compound & space group & case & measured & method & result \\
\hline
CsC8 & Fddd & - & - & PBE & density 2.915 g/cm³; mean distance to the nearest neighbour 1.650 Å; lattice constant a 4.973 Å; lattice constant b 8.614 Å; lattice constant c 24.36 Å; mean distance from the Cs site to its 12 nearest neighbours 3.373 Å \\
Al2BP3 & P3m1 & - & - & r²SCAN & density 2.486 g/cm³; mean distance to the nearest neighbour 2.175 Å; lattice constant a 3.637 Å; lattice constant c 18.39 Å; mean distance from the P site to its first shell of neighbours 2.241 Å \\
InScGeO & R-3m & - & - & r²SCAN & density 5.518 g/cm³; mean distance to the nearest neighbour 2.339 Å; lattice constant a 3.894 Å; lattice constant c 34.16 Å; mean distance from the In site to its first shell of neighbours 2.112 Å \\
CaAl2Si2-type BaCd2As2 & P-3m1 & - & a = 4.492, c = 7.689 Å (powder X-ray diffraction) & PBE & density 5.965 g/cm³; mean distance to the nearest neighbour 2.896 Å; lattice constant a 4.598 Å; lattice constant c 7.784 Å; mean distance from the Ba site to its 6 nearest neighbours 3.353 Å \\
Na2Li2TeSe & R3m & - & - & PBEsol & density 2.984 g/cm³; mean distance to the nearest neighbour 2.816 Å; lattice constant a 4.722 Å; lattice constant c 23.04 Å; mean distance from the Te site to its 8 nearest neighbours 2.946 Å \\
GaCu2BS4 & I-4 & - & - & PBE & density 4.186 g/cm³; mean distance to the nearest neighbour 2.087 Å; lattice constant a 5.179 Å; lattice constant c 9.935 Å; mean distance from the B site to its 4 nearest neighbours 1.953 Å \\
InAg & P4mm & relaxed from Cmm2 & - & PBE & density 8.535 g/cm³; mean distance to the nearest neighbour 3.032 Å; lattice constant a 3.137 Å; lattice constant c 13.21 Å; shortest distance from Ag to another atom 2.927 Å \\
ZrHfO4 & Pban & - & - & PBEsol & density 8.440 g/cm³; mean distance to the nearest neighbour 2.049 Å \\
Ag3K3P2 & Pmmm & - & - & PBEsol & density 2.841 g/cm³; mean distance to the nearest neighbour 2.751 Å; lattice constant a 4.328 Å; lattice constant b 5.466 Å; lattice constant c 12.42 Å; mean distance from the K site to its first shell of neighbours 3.419 Å \\
SnAl2BaO6 & P4/mmm & - & - & r²SCAN & density 6.323 g/cm³; mean distance to the nearest neighbour 2.005 Å; lattice constant a 3.801 Å; lattice constant c 7.379 Å; mean distance from the Sn site to its 12 nearest neighbours 2.552 Å \\
GeSnC2 & P3m1 & - & - & rev-vdW-DF2 & density 6.527 g/cm³; mean distance to the nearest neighbour 2.029 Å; lattice constant a 3.364 Å; lattice constant c 5.590 Å; mean distance from the Sn site to its 3 nearest neighbours 2.126 Å \\
CoTi & Pm-3m & ε_biax = +1.5% in the (001) plane & - & PBEsol & density 6.927 g/cm³; mean distance to the nearest neighbour 2.553 Å; shortest distance from Co to its first shell of neighbours 2.553 Å; longest distance from Co to its first shell of neighbours 2.553 Å; strain normal to the (001) plane -1.894 % \\
ZnPbTe2 & P3m1 & - & - & PBE & density 5.844 g/cm³; mean distance to the nearest neighbour 2.793 Å; lattice constant a 4.415 Å; lattice constant c 8.884 Å; mean distance from the Zn site to its 4 nearest neighbours 2.697 Å \\
Ni3O4 & Fd-3m & - & - & PBE & density 5.921 g/cm³; mean distance to the nearest neighbour 1.922 Å; lattice constant a 8.136 Å; mean distance from the Ni site to its first shell of neighbours 1.942 Å \\
Co6ZrHfB & P4mm & - & - & PBE & density 9.678 g/cm³; mean distance to the nearest neighbour 2.231 Å; lattice constant a 3.848 Å; lattice constant c 7.346 Å; mean distance from the Co site to its first shell of neighbours 2.498 Å \\
rhombohedral Sb2Se3 & - & - & Sb2Se3 (R-3m): a = 4.02 Å (film, 15 nm, RHEED); Sb2Se3 (orthorhombic, Pnma): density = 5.81 g/cm³ (298 K) & PBE+D3(BJ) & density 6.085 g/cm³; mean distance to the nearest neighbour 2.836 Å; lattice constant a 4.024 Å; lattice constant c 28.05 Å; mean distance from the Se site to its first shell of neighbours 2.889 Å \\
In3Au & I4/mmm & - & - & PBEsol & density 10.09 g/cm³; mean distance to the nearest neighbour 3.145 Å; lattice constant a 4.509 Å; lattice constant c 8.771 Å; shortest distance from Au to another atom 3.145 Å \\
Pb3Si & P-4m2 & - & - & PBEsol & density 7.684 g/cm³; mean distance to the nearest neighbour 2.783 Å; lattice constant a 4.562 Å; mean distance from the Pb site to its 4 nearest neighbours 2.880 Å \\
Ag2As2S3Te3 & Cm & - & - & PBEsol & density 5.689 g/cm³; mean distance to the nearest neighbour 2.416 Å; lattice constant a 11.62 Å; lattice constant b 7.580 Å; lattice constant c 6.456 Å; β of the conventional cell 119.9 ° \\
AlGaIn2As4 & P-4m2 & - & - & r²SCAN & density 5.094 g/cm³; mean distance to the nearest neighbour 2.515 Å; lattice constant a 4.158 Å; lattice constant c 11.80 Å; mean distance from the As site to its 4 nearest neighbours 2.551 Å \\
Cd6S3Se2Te & P4/mmm & - & - & PBE & density 6.286 g/cm³; mean distance to the nearest neighbour 2.791 Å; lattice constant a 4.037 Å; lattice constant c 17.12 Å; mean distance from the Cd site to its 6 nearest neighbours 2.854 Å \\
Sn2C3Si3 & P3m1 & - & - & r²SCAN & density 4.278 g/cm³; mean distance to the nearest neighbour 2.039 Å; lattice constant a 3.657 Å; lattice constant c 11.99 Å; mean distance from the C site to its 4 nearest neighbours 2.067 Å \\
Cd2Au3 & P-3m1 & - & - & PBEsol & density 13.46 g/cm³; mean distance to the nearest neighbour 2.763 Å; lattice constant a 4.539 Å; lattice constant c 5.641 Å; mean distance from the Cd site to its 11 nearest neighbours 3.029 Å \\
rock-salt TaC & Fm-3m & - & density = 14.33 g/cm³, a = 4.456 Å & LDA & density 14.93 g/cm³; mean distance to the nearest neighbour 2.206 Å; lattice constant a 4.411 Å; mean distance from the Ta site to its 6 nearest neighbours 2.206 Å \\